NiAs-type titanium monosulfide; r2SCAN+rVV10, from the optical spectrum; plasma frequency of the Drude term: 3.38 eV
NbIrGe (Pnma); r2SCAN, from the optical spectrum; plasma frequency of the Drude term: 1.82 eV
TiMo5 (C2/m); r2SCAN+D4, from the optical spectrum; plasma frequency of the Drude term: 6.28 eV
2H-TaSe2 (P63/mmc), wavelength: 775, thickness: 10; r2SCAN, from the optical spectrum; plasma frequency of the Drude term: 2.80 eV; vs lab value: plasma energy 0.746 eV (along c, from the spectral weight below 2,000 cm⁻¹, by infrared reflectivity, on a single crystal)
Ti5Os (Cmmm); r2SCAN, from the optical spectrum; plasma frequency of the Drude term: 3.51 eV
La2IrCu (P2_1/m); r2SCAN, from the optical spectrum; plasma frequency of the Drude term: 3.96 eV
Zr5Ge4 (P4_12_12); r2SCAN, from the optical spectrum; plasma frequency of the Drude term: 1.98 eV
Bi5Cu4S10 (C2/m), wavelength: 555, thickness: 200; PBEsol, from the optical spectrum; plasma frequency of the Drude term: 1.45 eV
Zr3S (P42/n); r2SCAN, from the optical spectrum; plasma frequency of the Drude term: 1.58 eV
Y5Si3C (P6_3/mcm); r2SCAN, from the optical spectrum; plasma frequency of the Drude term: 1.95 eV
HfMoGe (Pnma); r2SCAN, from the optical spectrum; plasma frequency of the Drude term: 3.13 eV
Ta3SiC (Cmcm); r2SCAN, from the optical spectrum; plasma frequency of the Drude term: 3.93 eV